Simulation summary

Within OFR2, hexagonal AlYIn [P6₃/mmc] is found to have a DOS within ~0.2 eV of EF of 0.409 states/eV per atom.

TiSnTaS6 [P3m1] was studied in rVV10, where its DOS within ~0.2 eV of EF equals 0.343 states/eV per atom, its polycrystalline shear modulus in the Voigt-Reuss-Hill approximation equals 25.30 GPa, its Young's modulus E in the Hill approximation equals 63.33 GPa, its single-crystal elastic constant C11 equals 137.4 GPa, its single-crystal elastic constant C12 equals 34.20 GPa and its single-crystal elastic constant C13 equals 14.10 GPa.

NbNi2Si2 [I4/mmm] was studied in HISS, where its DOS within ~0.2 eV of EF equals 0.256 states/eV per atom.

Within OFR2, hexagonal RhCaP [P6̄m2] (remark: doubtful) is found to have a DOS within ~0.2 eV of EF of 0.717 states/eV per atom.

Within optB88-vdW, ZrTa3C4 [Pm-3m] is found to have a DOS within ~0.2 eV of EF of 0.295 states/eV per atom.

Within PBEsol, rhombohedral MgPdSrBa [R3m] is found to have a DOS within ~0.2 eV of EF of 0.742 states/eV per atom, a polycrystalline shear modulus in the Voigt-Reuss-Hill approximation of 5.88 GPa, a Young's modulus E in the Hill approximation of 15.99 GPa, a single-crystal elastic constant C11 of 34.75 GPa, a single-crystal elastic constant C12 of 26.56 GPa and a single-crystal elastic constant C13 of 10.32 GPa.

Measurements on PtFe3 (Pm-3m) find an ordered moment of 2.7 μB (for Fe). L12 PtFe₃ [Pm3̄m] was studied in WC, where its DOS within ~0.2 eV of EF equals 1.173 states/eV per atom, its average Fermi velocity equals 3.002 10⁵ m/s, its spin polarization ratio near the Fermi energy equals -55.96 % and its maximum spin magnetic moment on a single atom equals 2.750 μ_B.

hexagonal BaSi₂ [P6/mmm] (+0.5% uniaxial strain along [11-20]) was studied in r2SCAN, where its DOS within ~0.2 eV of EF equals 0.581 states/eV per atom, its average Fermi velocity equals 5.875 10⁵ m/s, its strain energy Es equals 0.016 meV per atom and its axial stress under uniaxial loading (tensile positive) equals 0.045 GPa.

Within r2SCAN, tetragonal Al₂RhPt [I4̄m2] is found to have a DOS within ~0.2 eV of EF of 0.391 states/eV per atom, an average Fermi velocity of 6.038 10⁵ m/s, a polarization-averaged intraband plasma energy of 5.551 eV, a Drude ħω_p (ab-plane component) of 5.931 eV, a Drude ħω_p (c-axis component) of 4.697 eV and a ρ0λ averaged over transport directions of 10.86 10⁻¹⁶ Ω m².

tetragonal Pt₂Mn₃ [P4/mmm] (+2% uniaxial strain along [100], other dimensions held) was studied in AM05 (remark: not the ground state; doubtful), where its DOS within ~0.2 eV of EF equals 0.775 states/eV per atom, its spin polarization ratio near the Fermi energy equals 8.24 % and its maximum spin magnetic moment on a single atom equals 3.682 μ_B.

Within PBEsol+D3(BJ), hexagonal TlKSi [P6̄m2] is found to have a DOS within ~0.2 eV of EF of 0.145 states/eV per atom.

rhombohedral Ga₄BP₄Sb [R3m] (at 3 GPa) was studied in HSE12s, where its DOS within ~0.2 eV of EF equals 0.061 states/eV per atom.

TaNi3 [Pmmn] was studied in rMS-RPBEl, where its DOS within ~0.2 eV of EF equals 0.610 states/eV per atom.

When TiHfCN (alloy, Fm-3m) is measured, the Poisson's ratio is 0.21 (sound velocity). orthorhombic TiHfCN [Pmn2₁] was studied in PBEsol, where its DOS within ~0.2 eV of EF equals 0.293 states/eV per atom, its polycrystalline shear modulus in the Voigt-Reuss-Hill approximation equals 153.7 GPa, its Young's modulus E in the Hill approximation equals 380.8 GPa, its Poisson's ratio (Voigt–Reuss–Hill average) equals 0.239, its polycrystalline longitudinal sound velocity equals 6.959 km s⁻¹ and its polycrystalline transverse sound velocity equals 4.076 km s⁻¹.

rhombohedral Sc₂YN [R3̄m] was studied in HSE06, where its DOS within ~0.2 eV of EF equals 0.855 states/eV per atom, its average Fermi velocity equals 2.072 10⁵ m/s, its polycrystalline shear modulus in the Voigt-Reuss-Hill approximation equals 28.97 GPa, its Young's modulus E in the Hill approximation equals 76.83 GPa, its single-crystal elastic constant C11 equals 148.3 GPa and its single-crystal elastic constant C12 equals 64.34 GPa.

tetragonal Nb₂Ta₂GeSi [P4mm] was studied in HSE06, where its DOS within ~0.2 eV of EF equals 0.358 states/eV per atom.